When the (100) Na$_{2}$Fe$_{2}$OSe$_{2}$ surface in #139 (d$_{slab}$ = 10.0 Å) is calculated with HSE12s, the net spin moment is 1.13 Bohr magnetons per atom.
When an ultrathin sheet of CrClBr$_{2}$ in #12 (thickness of 2 layers) is calculated with LAK, the net spin moment is 0.75 Bohr magnetons per atom.
We ran HSE06 on the (100) Fe$_{5}$Ga surface in #65 (d$_{slab}$ = 3.9 Å) and found that its net spin moment is 2.49 Bohr magnetons per atom.
When an ultrathin sheet of ErSeI in #59 (1 ML) is calculated with HSE06+D3(BJ) (remark: not the ground state), the net spin moment is 1.00 Bohr magnetons per atom.
We ran OFR2 on Fe2Pd3Ni7 in Cmmm and found that its net spin moment is 0.98 Bohr magnetons per atom.
We ran vdW-DF-cx+SOC on CoPt$_{3}$ in #221 and found that its net spin moment is 0.68 Bohr magnetons per atom. Measurements on CoPt3 (Pm-3m) find a saturation moment per atom of 0.7 μB.
When an ultrathin sheet of HfVS$_{2}$Se$_{2}$ in #12 (1 ML) is calculated with MVS, the net spin moment is 0.17 Bohr magnetons per atom.
When the (11-20) surface of CsScMnBr6 in P312 (6.8 Å film) is calculated with r2SCAN, the net spin moment is 0.56 Bohr magnetons per atom.